{"compound": "orthorhombic gallium sesquioxide", "space_group": "Pnnm", "method": "DFT-PBEsol", "remark": "without LO-TO splitting", "ω_max(Γ) [1/cm]": 1036, "experimental value": "Ga2O3 (C2/m): highest zone-centre phonon 767 cm⁻¹ (at room temperature, by Raman scattering, on a single crystal)"}
{"compound": "Ca2HfVSb4", "space_group": "P2/m", "method": "DFT-r2SCAN", "remark": "without LO-TO splitting", "ω_max(Γ) [1/cm]": 204}
{"compound": "tetragonal zinc silicon nitride", "space_group": "I-42d", "system": "under biaxial strain of -1% in the (110) plane", "method": "DFT-r2SCAN", "remark": "without LO-TO splitting", "ω_max(Γ) [1/cm]": 910}
{"compound": "MgSiPSb", "space_group": "I212121", "system": "on the lattice of MgSiPAs", "method": "BEEF-vdW", "remark": "without LO-TO splitting", "ω_max(Γ) [1/cm]": 490}
{"compound": "wolframite-type indium orthovanadate", "system": "+3% biaxial (001) strain at constant perpendicular cell length", "method": "DFT-r2SCAN", "remark": "without LO-TO splitting", "ω_max(Γ) [1/cm]": 781, "experimental value": "unstrained InVO4 (Cmcm): highest zone-centre phonon 918 cm⁻¹ (Raman)"}
{"compound": "tetragonal PbSn4SeTe4", "space_group": "I4mm", "method": "DFT-PBEsol", "remark": "without LO-TO splitting", "ω_max(Γ) [1/cm]": 129}
{"compound": "orthorhombic GaAlB2N4", "space_group": "Amm2", "method": "DFT-PBEsol", "remark": "without LO-TO splitting", "ω_max(Γ) [1/cm]": 938}
{"compound": "LiNbOsSn", "space_group": "F-43m", "method": "DFT (LDA)", "remark": "without LO-TO splitting", "ω_max(Γ) [1/cm]": 410}